CsAg₂As (space group No. 141) by r2SCAN -> shear modulus 5 GPa, Young's modulus 14 GPa
NaLuBr4 (space group P2/c) by r2SCAN+rVV10 -> density 4.70 g/cm³, energy above competing phases 18 meV/atom, cohesive energy 3.90 eV/atom
LaRu₂Ge₂ (space group No. 139) by r2SCAN -> energy of formation -0.74 eV per atom
HfMn₆Be₆ (space group No. 12) by r2SCAN -> density 6.38 g/cm³, energy above competing phases 129 meV/atom, cohesive energy 3.81 eV/atom, states at Fermi level 0.62 per eV per atom
VS (space group P63/mmc) by PBE -> volume 13.3 Å³ per atom [lab value: VS (Pnma): volume 14.11 Å³/atom (diffraction)]
LiRuO₃ (space group No. 148), double counting: following, kelvin: 600 by PBEsol+DMFT at 600 K -> magnetic ions' share of the states at the poorer edge of the gap by DMFT, taken as 0 if there is no gap or a wide band sets it 54 %
Ti8H9 (space group Fm-3m) by r2SCAN -> density 4.06 g/cm³, energy above competing phases 47 meV/atom, cohesive energy 3.84 eV/atom, states at Fermi level 0.49 per eV per atom
Ca₃Co₅O₁₀ (space group No. 8) by r2SCAN+U -> volume 10.8 Å³ per atom